Computed values

HSE06 hybrid DFT predicts that Cd3 S1 Si1 (P3m1) has a calculated band gap of 0.00 eV.
DFT (PBEsol) predicts that rutile GeO2 (P42/mnm) has a calculated band gap of 1.11 eV. Measurements on GeO2 (P42/mnm) find a band gap of 4.68 eV (rutile).
DFT (PBE) predicts that a sheet of Sb2SeTe2 (+2% biaxial strain in its plane) has a calculated band gap of 0.61 eV.
DFT (PBE) predicts that TiHfCN (R3m) (-0.5% uniaxial strain along [11-20]) has a calculated band gap of 0.00 eV.
rev-vdW-DF2 gives Pt1 Se4 Ti1 (P-3m1) (biaxially strained by +2% in the (0001) plane, cell otherwise fixed) a calculated band gap of 0.00 eV.
revPBE predicts that Co2Ni2PtSi3 (Pm) has a calculated band gap of 0.00 eV.
SCAN gives Hf3 N4 Ti1 (Pmm2) (uniaxial strain ε = -2.25% along [001]) a calculated band gap of 0.00 eV.
DFT (PBEsol) gives L12 LaPd3 (under biaxial strain of -2% in the (001) plane) a calculated band gap of 0.00 eV. In the lab, unstrained LaPd3 (Pm-3m) shows a band gap of 0 eV (a metal, no gap).
DFT (PBEsol) gives Lu2 Mo1 N2 O2 (P-6m2) a calculated band gap of 0.00 eV.
vdW-DF-cx predicts that Cd1 Mg2 O6 Zn3 (Cm) (+3% strain along [010], no Poisson relaxation) has a calculated band gap of 1.29 eV.
RPBE predicts that calcite-type aluminium orthoborate (biaxially strained by +3% in the (0001) plane, cell otherwise fixed) has a calculated band gap of 5.76 eV.
DFT (PBE) predicts that Hf1 O4 Sn1 (Cmmm) (biaxially strained by +3% in the (001) plane, cell otherwise fixed) has a calculated band gap of 2.01 eV.
DFT (PBEsol) predicts that hafnium zirconate (HfZrO4) (Pmmn) (uniaxial strain ε = -0.8% along [100]) has a calculated band gap of 4.17 eV.
HSE06@PBE gives Hf1 O5 W1 (Pmm2) (under biaxial strain of -1% in the (001) plane) a calculated band gap of 1.06 eV.
PBE0@PBE gives As3 Ga4 P1 (Amm2) (under biaxial strain of -1.5% in the (001) plane) a calculated band gap of 2.33 eV. In the lab, As3 Ga4 P1 (alloy, F-43m) shows a band gap of 1.72 eV (film, photoluminescence).
DFT (PBEsol) gives Nb4VC2N3 (P-6m2) a calculated band gap of 0.00 eV.
HSE06@PBE predicts that Br3 Cl3 Cs2 Pb2 (Pmmm) (uniaxial strain ε = +0.8% along [010]) has a calculated band gap of 2.07 eV. Experiment gives unstrained CsPbBr1.5Cl1.5 (alloy, Pnma) a band gap of 2.72 eV.
WC predicts that RhNiCuAl3 (P4mm) has a calculated band gap of 0.00 eV.
DFT (PBE) predicts that Co1 Ge1 Pd5 Si2 (Amm2) has a calculated band gap of 0.00 eV.
DFT (PBE) predicts that Co1 Cu1 Ni2 (R3m) (uniaxial strain ε = -1.2% along [11-20]) has a calculated band gap of 0.00 eV.
DFT (PBEsol) predicts that As2 Ca1 Fe1 Mn1 (I-4m2) has a calculated band gap of 0.00 eV.
DFT (PBE) predicts that Hf2 La1 Na1 O6 (I-42m) has a calculated band gap of 3.94 eV.
optB88-vdW gives ScB2N3 (P63/mmc) a calculated band gap of 0.00 eV.
r2SCAN meta-GGA predicts that Ti4Mo2CN (P-3m1) (at 8 GPa) has a calculated band gap of 0.00 eV.